First-principles data

rock salt ZrN [Fm-3m, No. 225], -1% (001) biaxial strain by DFT (LDA) => cell volume per atom 11.4 Å³ per atom; vs measured: unstrained ZrN (Fm-3m): volume = 11.99 Å³/atom (diffraction)
WSnSe4 [P3m1, No. 156] by rVV10 => cell volume per atom 24.7 Å³ per atom